compound; symmetry; case; method; result; experimental value
Ba3OS2; P-3m1; -; DFT (LDA); calculated VBM–CBM gap 1.9 eV; -
RbCa2Cl5; Immm; +1.2% shear strain between [010] and [100]; DFT (r2SCAN); lowest optical phonon frequency at Γ (imaginary shown as negative) 43.65 1/cm; -
Er2In2S; R-3m; -; SevenNet-l3i5 (machine-learned potential); "isotropic shear modulus μ (Hill approximation) 10.16 GPa; Hill Young's modulus EH 28.94 GPa; single-crystal elastic constant C11 79.71 GPa; single-crystal elastic constant C12 39.29 GPa; single-crystal elastic constant C13 54.78 GPa; single-crystal elastic constant C33 145.3 GPa"; -
AlGa3AsP3; Pm; -; MACE-MPA-0 (machine-learned potential); lowest optical phonon frequency at Γ (imaginary shown as negative) 73.87 1/cm; -
orthorhombic tridymite (SiO2); C2221; -2% biaxial strain in the (100) plane; non-SCC DFTB (tight binding); mean atomic volume 13 Å³ per atom; unstrained SiO2 (C2221): volume = 15.08 Å³/atom (diffraction)
ordered Si0.5Ge0.25Sn0.25; P3m1; biaxially strained by -3% in the (10-10) plane, cell otherwise fixed; hybrid DFT (HSE06); calculated VBM–CBM gap 0.0 eV; -
YSc3In2N6; P3m1; -; DFT-PBEsol; formation energy -1.3 eV/atom; -
La2SSeH2; P-3m1; on the lattice of Y2SSeH2; DFT-PBEsol; static dielectric constant 13; -
TiAl2CaO6; R3; -; MACE-MPA-0 (machine-learned potential); compression modulus 173 GPa; -
Sc3HF2Br3I3; Cm; -; SevenNet-l3i5+D3(BJ) (machine-learned potential); mean atomic volume 22 Å³ per atom; -
InHfMg2; P4/mmm; -; hybrid DFT (HSE06); formation energy -0.1 eV/atom; -
Cu4Ni; C2/m; -; DFT (r2SCAN); mean atomic volume 11 Å³ per atom; -